r2SCAN+rVV10 run on 2H-SnS₂ finished: average volume per atom = 23 Å³/atom
HSE06 run on Ga₂GeS in I-42d finished: calculated smallest direct gap = 1.65 eV
r2SCAN+U run on CaBi₁₆Ni₇O₄₈ in C2/m finished: formation energy per atom = -1.1 eV/atom
DD-r2SCANH with spin-orbit coupling run on AgCu₇Ge₈O₈N₈ in Cm finished: calculated E_gap = 2.8 eV
HSE06 run on Zr6Nb2O17 in C2 finished: calculated smallest direct gap = 4.55 eV, calculated band-gap energy (incl. SOC) = 4.45 eV
r2SCAN run on Ca2Ag12Al5 in R-3m finished: formation energy per atom = -0.2 eV/atom
r2SCAN run on La₂InO₂ in I4/mmm, (107) surface plane finished: surface energy = 0.8 J/m2
r2SCAN+rVV10 run on KAg₂NbSe₄ in Ama2, (010) surface plane finished: surface energy = 0.2 J/m2
r2SCAN run on LiSrPd₂As₂ in P-3m1, (01-12) surface plane finished: electron work function = 4.0 eV
r2SCAN run on α-Nb₂C in Pnma, (101) surface plane finished: electron work function = 3.6 eV
r2SCAN run on La₃IrSi₆O₁₈ in P3 finished: average volume per atom = 14 Å³/atom
HSE06 run on antifluorite Na₂S in Fm-3m finished: calculated smallest direct gap = 3.57 eV
r2SCAN run on Zr5NiSn3 in P63/mcm finished: ρ_calc = 7.64 g/cc, decomposition energy ΔE_d (compound minus competing phases) = 27 meV/atom, cohesion energy = 5.38 eV/atom, density of states at the Fermi energy = 0.89 per eV per atom
r2SCAN run on Zn₂SiTe₄ in I-42m (remark: no self-trapped carrier was found) finished: E_ST(h⁺) = 0.00 eV
PBEsol run on SbO(PO₄) in C2/c finished: average volume per atom = 13 Å³/atom [experiment: volume 12.35 Å³/atom (diffraction)]
RPBE run on Mn6GeSi in P4/mmm, (112) surface finished: RPBE-calculated hydrogen adsorption energy ΔE_H* = -0.73 eV, RPBE-calculated sulfur adsorption energy ΔE_S* = -2.16 eV, difference in energy of adsorption (H minus S) at the GGA-RPBE level = 1.43 eV